Within r2SCAN, a freestanding sheet of F₃Ti is found to have a nearest-neighbor distance averaged over all atoms of 1.988 angstrom, an out-of-plane distance between the outermost atoms of 2.027 angstrom, a lattice parameter a of 5.447 angstrom and a ⟨d⟩ from the F site to its 2 NNs of 1.988 angstrom.
Within vdW-DF2, a freestanding sheet of HfSSe is found to have a VBM depth below vacuum of 6.2 eV.
Within LDA, InAlPSb (R3m) (-1% biaxial strain in the (0001) plane) is found to have an electronic density of states near the Fermi level (within about 0.2 eV) of 0.100 states/eV per atom, an energy relative to the unstrained structure of 1.925 meV atom⁻¹ and an average in-plane stress (tensile positive) of -1.111 GPa.
ilmenite NaSbO3 (R-3) (-0.5% biaxial strain in the (0001) plane) was studied in r2SCAN, where its electron effective mass equals 0.41 m0.
Within PBE, Heusler Co₂FeGe is found to have a heat of formation of -0.2 eV atom⁻¹. Experimentally, it has a formation enthalpy of -46 kJ/mol (give or take 0.022, at 298 K, by direct synthesis calorimetry).
TiPd2Hg (Fm-3m) was studied in MS2 (remark: doubtful: it includes the strain energy of another functional's geometry), where its heat of formation equals -0.5 eV atom⁻¹.
Within revPBE+D3(BJ), Al₄Ga₃P₇ (R3m) (R3m chemical order, 14% hetero-pairs) (remark: doubtful: it includes the strain energy of another functional's geometry) is found to have an E_rel (reference: R3m ordering, 43% unlike pairs) of -0.792 meV atom⁻¹.
Within PET-OMAD-S+D3(BJ) (machine-learned potential), Mo₂Se₇TeW₂ (Pm) (+2% (001) biaxial strain) is found to have an energy relative to the unstrained structure of 10.54 meV atom⁻¹ and an average in-plane stress (tensile positive) of 4.243 GPa.
Within MACE-MPA-0 (machine-learned potential), Rb2PbO3 (Cmcm) is found to have a lowest zone-center optical phonon frequency (negative if imaginary) of -46.57 cm-1.
MoVS4 (P-6m2) (+3% biaxial strain in the (0001) plane) was studied in LAK, where its magnetic moment per atom equals 0.2 μB per atom.
Within PET-OMat-S (machine-learned potential), MgSe₂Zn (R-3m) (+2% [0001] uniaxial strain) is found to have a lowest zone-center optical phonon frequency (negative if imaginary) of 39.07 cm-1.
A sheet of In2SbAsSe3Te3 (on the lattice of Bi2SbAsSe3Te3) was studied in PBEsol, where its calculated Eg (direct) equals 0.785 eV.